compound, symmetry, case, theory, result, experiment
Na₂O, No. 225, -, DFT-LDA, Poisson's ratio (Hill average) 0.240; longitudinal speed of sound in a polycrystal 6.403 km/s; transverse speed of sound in a polycrystal 3.745 km/s; elastic Debye temperature 522.1 K, -
rock-salt VN, Fm-3m, -, WC, Poisson's ratio (Hill average) 0.284; longitudinal speed of sound in a polycrystal 9.495 km/s; transverse speed of sound in a polycrystal 5.212 km/s; elastic Debye temperature 845.0 K, "Debye temperature = 420 K (calorimetric); VN (Fm-3m): Poisson's ratio = 0.256 (film, VRH average of measured elastic constants)"
ordered Cd₀.₅Zn₀.₅Ga₂O₄, No. 216, in the unit cell of CdZnIn₄O₈, DFT (PBEsol), Poisson's ratio (Hill average) 0.310, -
zinc-blende BP, -, -, r2SCAN+rVV10, Poisson's ratio (Hill average) 0.120; Vickers hardness (empirical estimate) 26.52 GPa; longitudinal speed of sound in a polycrystal 11.66 km/s; transverse speed of sound in a polycrystal 7.661 km/s; elastic Debye temperature 1104 K, "Poisson's ratio = 0.19, microindentation hardness = 37 GPa (sphalerite (L.T.)), Debye temperature = 985 K"
SnZrO₃, No. 221, -, LAK, Poisson's ratio (Hill average) 0.292; longitudinal speed of sound in a polycrystal 6.725 km/s; transverse speed of sound in a polycrystal 3.644 km/s; elastic Debye temperature 494.1 K, -
cubic perovskite BaZrO₃, -, -, revPBE, Poisson's ratio (Hill average) 0.235; longitudinal speed of sound in a polycrystal 6.601 km/s; transverse speed of sound in a polycrystal 3.883 km/s; elastic Debye temperature 514.8 K, "Poisson's ratio = 0.237 (polycrystal, 96% dense, 298 K), Debye temperature = 544 K (from elastic constants, ultrasonic pulse echo)"
cubic perovskite RbGeI₃, -, -, r2SCAN meta-GGA, Poisson's ratio (Hill average) 0.253; longitudinal speed of sound in a polycrystal 2.909 km/s; transverse speed of sound in a polycrystal 1.672 km/s; elastic Debye temperature 159.4 K, -
cubic Rb₂SnBr₆, -, in the unit cell of K₂SnBr₆, DFT (PBEsol), Poisson's ratio (Hill average) 0.292; longitudinal speed of sound in a polycrystal 2.425 km/s; transverse speed of sound in a polycrystal 1.315 km/s; elastic Debye temperature 137.0 K, -
SrPt₂, No. 227, -, r2SCAN meta-GGA, Poisson's ratio (Hill average) 0.316; longitudinal speed of sound in a polycrystal 3.890 km/s; transverse speed of sound in a polycrystal 2.018 km/s; elastic Debye temperature 247.4 K, -
BaCaZr2O6, Fm-3m, -, DFT (PBEsol), Poisson's ratio (Hill average) 0.260; longitudinal speed of sound in a polycrystal 7.400 km/s; transverse speed of sound in a polycrystal 4.214 km/s; elastic Debye temperature 574.9 K, -
SiC, F-43m, on the lattice of GeC, DFT-LDA, Poisson's ratio (Hill average) 0.059; longitudinal speed of sound in a polycrystal 11.12 km/s; transverse speed of sound in a polycrystal 7.616 km/s; elastic Debye temperature 1096 K, "unstrained SiC (3C, F-43m): Debye temperature = 1200 K (quoted as acoustic-phonon Debye temperature, approximate); unstrained SiC (F-43m): Poisson's ratio = 0.2 (chemical vapour deposited); unstrained SiC (cubic, F-43m): longitudinal speed of sound = 11.2 km/s; unstrained SiC (phase not stated): transverse speed of sound = 7.3 km/s"
ZrO2, Fm-3m, -, DFT-LDA, Poisson's ratio (Hill average) 0.307; longitudinal speed of sound in a polycrystal 8.129 km/s; transverse speed of sound in a polycrystal 4.293 km/s; elastic Debye temperature 653.3 K, "Poisson's ratio = 0.31 (cubic, 298 K); ZrO2 (phase not stated): longitudinal speed of sound = 7020 m/s (ceramic, sample density 5.70 g/cm3), transverse speed of sound = 3660 m/s (ceramic, sample density 5.70 g/cm3)"
half-Heusler ZrPdSn, -, -, DFT (PBEsol), Poisson's ratio (Hill average) 0.298; longitudinal speed of sound in a polycrystal 5.067 km/s; transverse speed of sound in a polycrystal 2.717 km/s; elastic Debye temperature 327.7 K, -
PtCu₃, No. 221, -, DFT (PBE), Poisson's ratio (Hill average) 0.350; longitudinal speed of sound in a polycrystal 4.438 km/s; transverse speed of sound in a polycrystal 2.130 km/s; elastic Debye temperature 303.6 K, -
zinc-blende CdSe, -, -, DFT-LDA, Poisson's ratio (Hill average) 0.366; longitudinal speed of sound in a polycrystal 3.678 km/s; transverse speed of sound in a polycrystal 1.690 km/s; elastic Debye temperature 187.8 K, "CdSe (P63mc): Poisson's ratio = 0.37, longitudinal speed of sound = 3.86 km/s (single crystal, 300 K, piezoelectrically active mode), transverse speed of sound = 1.622 km/s (polycrystal, 295 K, ultrasonic pulse-echo), Debye temperature = 180 K"
Ti₄C₃N, No. 221, in the unit cell of Hf₄C₃N, DFT (PBE), Poisson's ratio (Hill average) 0.121; longitudinal speed of sound in a polycrystal 7.423 km/s; transverse speed of sound in a polycrystal 4.872 km/s; elastic Debye temperature 688.0 K, -